Crystal, Symmetry, Case, experiment, Method, Remark, Result
Mo₁₆RhW₁₅, #216, -, -, r2SCAN meta-GGA, -, calculated band gap 0.00 eV
HfZr4N4, I4/m, -, -, DFT (PBEsol), -, net magnetic moment 0.00 μB/atom
(010)-oriented CdMg₂Te₃ surface, #9, -, -, the study of adsorption in HSE06+D4 (starting from r²SCAN's structures), -, adsorption energy of H by HSE06+D4 1.58 eV
(112̄2)-oriented Mn₃N surface, #182, -, -, r2SCAN meta-GGA, -, surface energy 1.59 J/m2
Au₄CdPd₇, #2, -, -, r2SCAN meta-GGA, -, volume 16.1 Å³/atom
maldonite (Au₂Bi), -, -, volume = 20.87 Å³/atom (diffraction), r²SCAN+rVV10, -, volume 21.2 Å³/atom
(0001)-oriented Se₆Sn₅ surface, #166, slab: large, -, the study of adsorption in HSE06+D4 (starting from r²SCAN+rVV10's structures), -, adsorption energy of CO by HSE06+D4 -0.09 eV
YTl2, Cmmm, -, -, r2SCAN meta-GGA, -, shear modulus 28 GPa; Young's modulus 73 GPa
CuIn₂Y, #63, -, -, r²SCAN+rVV10, -, net magnetic moment 0.00 μB/atom
As₄BaMn₄Na, #65, -, -, r2SCAN meta-GGA, -, density 5.06 g/cm³; energy above competing phases 31 meV/atom; cohesive energy 3.51 eV/atom; states at Fermi level 0.41 per eV per atom
Fe₁₁Rh₅, #123, -, -, r2SCAN meta-GGA, -, shear modulus 100 GPa; Young's modulus 258 GPa
MgHgSeS, R3m, interstitial Cl, -, "the study of a defect (r²SCAN+rVV10, against HSE06's band edges)", -, "defect's formation energy in mid-gap, under the growth that favours it 1.74 eV; interstitial's formation energy in mid-gap, from its element 0.08 eV"
Mg₂Te₃Zn, #9, -, -, an optimally tuned hybrid (PBE-based), -, tuned share of exact exchange at short range 39.9 %; spread of the Wannier function that it's tuned on 2.82 Å²
(022̄1)-oriented ClIPt surface, #166, -, -, r²SCAN+rVV10, -, surface energy 0.18 J/m2
ErPt2Cu, P4/mmm, (100) surface, -, r2SCAN meta-GGA, -, surface energy 1.73 J/m2
CdIn2GeAs4, I-4, (102) surface, -, r2SCAN meta-GGA, "on the second side of (102), nearest to As and Ge", barrier to splitting gaseous H2 in r2SCAN 0.591 eV; transition-state energy for splitting H2 in r2SCAN 0.59 eV